Calculated properties

1. rhombohedral ordered In0.25Ga0.25Al0.5N (R-3m, no. 166), -2% uniaxial deformation along [0001]: r²SCAN volume 9.5 Å³ per atom
2. lautite (CuAsS) (Pnma): HSE volume 19.6 Å³ per atom; vs observed: volume = 19.37 Å³/atom (diffraction)
3. tetragonal K2MgPbTe4 (I-42m, no. 121): GGA-PBEsol volume 33.1 Å³ per atom
4. tetragonal Pt2Ru (I4/mmm, no. 139): r²SCAN volume 14.7 Å³ per atom
5. cubic Cu7Pd (Fm-3m, no. 225): EAM (force field) volume 12.3 Å³ per atom
6. tetragonal Ag2CdGeTe4 (I-42m, no. 121): r²SCAN volume 32.3 Å³ per atom
7. tetragonal CoGaNi2 (P4/mmm, no. 123), -3% uniaxial deformation along [001]: OFR2 volume 11.0 Å³ per atom
8. orthorhombic MgN4NiTh2 (Pmm2, no. 25): GGA-PBEsol volume 14.6 Å³ per atom